Simulation summary

BiIrSe in P-3m1 by r2SCAN+rVV10 => total magnetic moment per atom 0.00 μB/atom
CoSnF6 in R-3 by r2SCAN+U => shear modulus 26.6 GPa, Young's modulus 59 GPa
VBO3 in P6322 by DFT (PBE) => volume per atom 9.2 Å^3/atom; vs experiment: VBO3 (R-3c): volume = 8.64 Å³/atom (diffraction)
K2FeInO4 in I-4, No. 82 by r2SCAN+rVV10 => calculated VBM–CBM gap 1.99 eV
Li4CuNBr2 in Immm, No. 71 by r2SCAN meta-GGA => volume per atom 17.2 Å^3/atom
Sr2Lu2O5 in P2_1/m, No. 11 by r2SCAN meta-GGA => heat of formation -3.44 eV/atom
FeZrI in P-3m1, No. 164, NSP calculation by r2SCAN+rVV10 => heat of formation -0.40 eV/atom
tetragonal zircon BVO in I4_1/amd, No. 141 by r2SCAN meta-GGA => heat of formation -2.12 eV/atom
KInBr2 in Pnma, No. 62 by a fit to the RPA's screening (on r2SCAN's bands) => reciprocal screening length 1.13 Å⁻¹
Y3IrPd2Tl3 in P-62m by r2SCAN meta-GGA => heat of formation -0.64 eV/atom
U2Pt2In in P4/mbm, No. 127 by r2SCAN meta-GGA => total magnetic moment per atom 0.00 μB/atom
Cs2PtC2 in P-3m1, No. 164 by r2SCAN meta-GGA => calculated Eg^dir 1.44 eV
Lu(OH)2Cl in P2_1/m, No. 11 by DFT (PBE) => ρ 5.66 g/cm3, formation energy ΔEcp relative to the most competing phases 2 meV/atom, cohesive energy 4.78 eV/atom
ScOs2 in Fd-3m, No. 227, compare: structure by DFT-LDA => V0 (LDA) 16.00 Å^3/atom, energy of formation ΔEf (DFT-LDA) -0.296 eV/atom
Na2CoO3 in Cmc21 by r2SCAN meta-GGA => maximum on-site magnetic moment 2.80 Bohr magnetons, net magnetization 0.00 T, energy of the lowest non-ferromagnetic order relative to the ferromagnetic state -308 meV per magnetic atom
LaNi2Si in R-3m, No. 166 by DFT (PBE) => bulk elastic modulus 100 GPa
Li3CuS2 in R-3c, No. 167 by r2SCAN meta-GGA => calculated VBM–CBM gap 3.11 eV
Pd2Sn in Pnma by r2SCAN meta-GGA => bulk elastic modulus 143 GPa
CaCdZn in P63/mmc by r2SCAN meta-GGA => calculated VBM–CBM gap 0.00 eV
NdSmO3 in Ibca, No. 73 by HSE06 hybrid DFT (remark: 4f levels left out) => calculated Eg^dir 5.17 eV
Sr2AsBr in R-3m by DFT (PBE) => heat of formation -1.60 eV/atom
GdBi3O6 in P2/c, No. 13 by r2SCAN+rVV10 => maximum on-site magnetic moment 6.88 Bohr magnetons, net magnetization 0.00 T, energy of the lowest non-ferromagnetic order relative to the ferromagnetic state -1 meV per magnetic atom
BiRuTcO6 in P-31c, No. 163, transition: Curie by r2SCAN linear response, mean field => mean-field TC from linear-response exchange parameters 619 K
CaZrAsN in R-3m, No. 166 by r2SCAN meta-GGA => calculated VBM–CBM gap 0.00 eV